DFT results

Calculations on TiV2N3 [I4/mmm] with PBEsol (remark: doubtful) yield an E_form of -1.45 eV atom⁻¹.
Calculations on Bi2TiScO6 [Amm2] with MACE-MPA-0 (machine-learned potential) (remark: doubtful: it relaxed to a cell whose proportions differ from the given one's by over 8%) yield an E_form of -2.35 eV atom⁻¹.
Calculations on CsPbSnI5 [Fmmm] with r2SCAN (remark: doubtful: it includes the strain energy of another functional's geometry) yield an E_form of -1.08 eV atom⁻¹.
Calculations on CoNi3Si8 [Pm-3m] with PBE yield an E_form of -0.41 eV atom⁻¹.
Calculations on YAlBN3 [P3m1] with LDA yield an E_form of -1.05 eV atom⁻¹.
With revPBE, we obtain for GeSiO4 [P21] (remark: doubtful: it includes the strain energy of another functional's geometry) an E_form of -2.07 eV atom⁻¹.
Calculations on KTaO3 [R3m] with MACE-MPA-0 (machine-learned potential) yield an E_form of -2.82 eV atom⁻¹. In experiments on KTaO3 (perovskite, Pm-3m), the formation enthalpy is -2.919 eV/atom (powder, calorimetry).
With SevenNet-l3i5 (machine-learned potential), we obtain for Ir2GeSi [Pmn2_1] an E_form of -0.51 eV atom⁻¹.
With rSCAN, we obtain for SnGeSSe [R3m] (remark: doubtful: it includes the strain energy of another functional's geometry) an E_form of -0.29 eV atom⁻¹.
Calculations on In3Cu3Sb2 [Pmm2] with PET-OMat-S (machine-learned potential) yield an E_form of 0.10 eV atom⁻¹.
Calculations on CsNaH2 [R-3m] with PET-OMat-S (machine-learned potential) yield an E_form of -0.10 eV atom⁻¹.
Calculations on Sn3Si4C5Ge2 [Cm] with PBE yield an E_form of 0.39 eV atom⁻¹.